Simulation summary

| crystal | symmetry | theory | result | measured |
|---|---|---|---|---|
| CeRh6Ge4 | P-6m2 | r2SCAN | d ln M/d ln V 2.22; B 189 GPa | - |
| YNiP | P63/mmc | r2SCAN | average volume per atom 17 Å³/atom | - |
| CdThMo3O12 | #176 | r2SCAN | rate of change of the band gap with pressure 18.9 meV/GPa; calculated V(dE_g/dV) -0.65 eV; B 34.2 GPa | - |
| Mn5B6 | Cmmm | r2SCAN | DOS(E_F) 0.29 per eV per atom | - |
| BiCoPa2O8 | #82 | r2SCAN+U shifted to the HSE06 gap | index of refraction at 589 nm for light polarized perpendicular to the c-axis 2.65; c-axis refractive index at 589 nm 2.61 | - |
| Ca6Cu2Sn7 | #12 | r2SCAN | elastic tensor component C46 -6.1 GPa | - |
| Rb2Sn2Te3 | #15 | r2SCAN+rVV10 | average Bader charge of Rb 0.79 e; average Bader charge of Sn 0.57 e; average Bader charge of Te -0.91 e | - |
| C2H8Fe2N8O7S4 | #2 | r2SCAN+rVV10 | average volume per atom 12 Å³/atom | volume 12.80 Å³/atom (100 K, diffraction) |